Computed values

CsCuZrS3 (Cmcm, orthorhombic) | PBE0 | theoretical band-gap energy 2.2 eV; vs measured: band gap = 1.42 eV (diffuse reflectance)
orthophosphoric acid (P2_1/c, monoclinic) | PET-OMat (a learned potential that was trained on PBE), at its own relaxed structure and not DFT's | heat of formation -1.5 eV atom⁻¹; vs measured: formation enthalpy = -306.2 kcal/mol, or -1.66 eV/atom (relative to white phosphorus)
MnV2O4 (Fd-3m, cubic) | r²SCAN+U (remark: in the listed cell's axes, as a mean over any domains of the calculated I4_1/a structure) | elastic stiffness coefficient c11 233 GPa | elastic stiffness coefficient c12 148 GPa | elastic stiffness coefficient c13 148 GPa | elastic stiffness coefficient c33 233 GPa | elastic stiffness coefficient c44 74.7 GPa | elastic stiffness coefficient c66 74.7 GPa
sphene (calcium titanosilicate) (C2/c, monoclinic) | vdW-DF3-opt2 | B_0 130 GPa; vs measured: bulk modulus = 131.4 GPa (titanite A2/a, isothermal, high-pressure A2/a phase, fit to data above 3.6 GPa, K' fixed at 4, high-pressure X-ray diffraction)